First-principles data

PBE gives Cu2GeSe3 in Pm a V/N of 22.7 Å³ per atom. In the lab, Cu2GeSe3 (Cc) shows a volume of 21.48 Å³/atom (293 K, diffraction). r2SCAN gives LaIrBH in P4/nmm a V/N of 15.3 Å³ per atom. PBE predicts that CsScO2 in P6_3mc has a V/N of 24.1 Å³ per atom. r2SCAN predicts that KCaLaF6 in P-6 has a V/N of 14.3 Å³ per atom. r2SCAN predicts that NbSi2N4 in P63/mmc has a V/N of 10.8 Å³ per atom. r2SCAN gives CsCl-type LaIn in Pm-3m a V/N of 31.0 Å³ per atom. r2SCAN+U predicts that NiCoO(PO4) in C2/c has a V/N of 10.6 Å³ per atom. r2SCAN+U gives Sr2CoMnO6 in Fm-3m a V/N of 11.4 Å³ per atom. PBE gives TaFeRu2 in Fm-3m a V/N of 14.7 Å³ per atom. PBEsol gives NbFe2P2 in I4/mmm a V/N of 11.9 Å³ per atom. r2SCAN+rVV10 predicts that Mg5TeO6(TeO3)2 in P3 has a V/N of 12.6 Å³ per atom. r2SCAN+U gives BaMo(BO3)2 in P-1 a V/N of 12.7 Å³ per atom. r2SCAN+rVV10 predicts that TlFeSe2 in Fdd2 has a V/N of 27.5 Å³ per atom. Experimentally, TlFeSe2 (C2/m) has a volume of 25.75 Å³/atom (diffraction). r2SCAN gives Cr7B10 in Cmmm a V/N of 8.0 Å³ per atom. r2SCAN predicts that La2Al3I12Cl3 in R32 has a V/N of 66.7 Å³ per atom. PBE predicts that NaOH in I4/m has a V/N of 14.7 Å³ per atom. Experimentally, NaOH (P21/m) has a volume of 10.98 Å³/atom (diffraction).